{"compound": "L12 TiPd3", "method": "DFT-PBEsol", "formation enthalpy [eV per atom]": -0.7, "lab value": "TiPd3 (P63/mmc): formation enthalpy -260 kJ/mol"}